Calculations on PdAg2Cu3Sn2 (Pm, no. 6) (ε_[100] = -2.4%, uniaxial) with PET-MAD-S 1.6 (machine-learned potential) yield a strain energy per atom of 2.135 meV per atom and an axial stress under uniaxial loading (tensile positive) of -1.792 GPa.

Calculations on PtAs2 (Pa-3, no. 205) with HSE06@PBE yield a theoretical direct band gap of 1.421 eV.

Calculations on an atomically thin sheet of SnSSe (at the lattice parameters of WSSe) with PBE yield a density of states N(E) averaged over approximately EF ± 0.2 eV of 0.651 states/eV per atom.

With MACE-MPA-0 (machine-learned potential), we obtain for rock salt MgTe a volume per atom of 27 Å3/atom. Experimentally, MgTe (P63mc) has a volume of 33.00 Å³/atom (diffraction).

Calculations on ScInN2 (Pmn21) with MACE-MPA-0 (machine-learned potential) (remark: without LO-TO splitting) yield a highest-frequency Γ mode without LO–TO splitting of 589 cm⁻¹.

With PBEsol, we obtain for Mo (Im-3m, no. 229) (5 GPa) an a-axis length of 3.113 Å, a D_calc of 10.57 g/cc, a mean distance to the closest neighbouring atom of 2.696 Å, a shortest center-to-vertex distance in the Mo coordination polyhedron of 2.696 Å, a maximum first-shell bond length around molybdenum of 2.696 Å and a relative volume change of -1.702 %. Experiment gives Mo (Im-3m) at ambient pressure a = 3.146 Å (X-ray powder camera). Experiment gives Mo (bcc, Im-3m) at ambient pressure a density of 10.22 g/cm³ (293 K).

Calculations on GeSc2Te4 (Cmme) with PW91 (remark: doubtful: it includes the strain energy of another functional's geometry) yield a total energy with respect to the I-4m2-ordered phase of 7.910 meV per atom.

Calculations on TiCoNiAg (P4mm, no. 99) with r²SCAN yield a density of states N(E) averaged over approximately EF ± 0.2 eV of 0.418 states/eV per atom, a ⟨vF⟩ of 3.615 10⁵ m/s, a spin polarization near the Fermi level of 18.08 % and a highest spin moment of any atom of 1.265 μ_B.

With PBE+D3(BJ), we obtain for ordered ZnS0.75Se0.25 (P3m1, no. 156) a volume per atom of 20 Å3/atom.

With PBEsol, we obtain for BaSb2O6 (P-31m) a theoretical bandgap energy of 3.0 eV.

Calculations on a sheet of Bi2Te2S (+3.6% uniaxial strain along a shortest lattice vector) with RPBE+D3 yield a CBM depth below vacuum of 4.6 eV.

Calculations on ordered Ge0.75Sn0.25 (P-6m2, no. 187) with PET-OMat-S (machine-learned potential) yield a volume per atom of 27 Å3/atom.

Calculations on Y2Pt8GaAl (Cmmm) with PET-OMat-S (machine-learned potential) yield a shear modulus (VRH average) of 51.64 GPa and a polycrystalline Young's modulus (Hill) of 140.0 GPa.

With PBE0, we obtain for ordered Ag3CrO4Br0.5Cl0.5 (P4mm, no. 99) a theoretical bandgap energy of 2.5 eV.

With PBE, we obtain for wurtzite CdTe (+3% biaxial (0001) strain at constant perpendicular cell length) a harmonic average of the effective mass of holes over crystal directions of 0.112 m₀, a strain energy per atom of 14.30 meV per atom and a mean biaxial stress (tension positive) of 2.146 GPa. Experiment gives unstrained CdTe (F-43m) a hole mass of 0.72 m_e.

Calculations on IrCoNi2Si4 (Pm) with PET-OMat-S (machine-learned potential) yield a volume per atom of 13 Å3/atom.

Calculations on ordered W0.5Mo0.5 (Cmmm, no. 65) (under biaxial strain of +2% in the (100) plane) with PET-OMat-S (machine-learned potential) yield a frequency of the lowest Γ-point optical mode (negative values denote imaginary frequencies) of 134.3 cm⁻¹.

Calculations on ordered InP0.375As0.625 (Pm, no. 6) (ordered Pm structure with 46% unlike-atom pairs) with GFN1-xTB (tight binding) yield a volume per atom of 27 Å3/atom.

With LDA, we obtain for YGaAlN3 (P3m1, no. 156) (at the lattice parameters of ScGaAlN3) a harmonic average of the effective mass of holes over crystal directions of 0.872 m₀.

With PBE, we obtain for SnSi4C5 (R3m) a static dielectric constant of 11.

Calculations on KCr3O8 (C2/m, no. 12) (under uniaxial strain of +2% in the [001] direction, other dimensions fixed) with LDA yield a highest spin moment of any atom of 1.711 μ_B.

Calculations on VCuCl2F (P2/m) with r²SCAN (remark: not the ground state) yield a ⟨d⟩ from the Cl site to its 4 NNs of 2.472 Å.

With PBE, we obtain for rock salt NbN (2.5 GPa) an a-axis length of 4.411 Å, a D_calc of 8.275 g/cc, a mean distance to the closest neighbouring atom of 2.205 Å, a shortest center-to-vertex distance in the N coordination polyhedron of 2.205 Å, a maximum first-shell bond length around nitrogen of 2.205 Å and a relative volume change of -0.797 %. Measurements on NbN (NaCl type, Fm-3m) at ambient pressure find a density of 8.4 g/cm³. Measurements on NbN (δ, cubic, Fm-3m) at ambient pressure find a = 4.393 Å.

Calculations on delafossite AuAlO2 (R-3m, no. 166) with revPBE (remark: doubtful) yield a density of states N(E) averaged over approximately EF ± 0.2 eV of 0.055 states/eV per atom.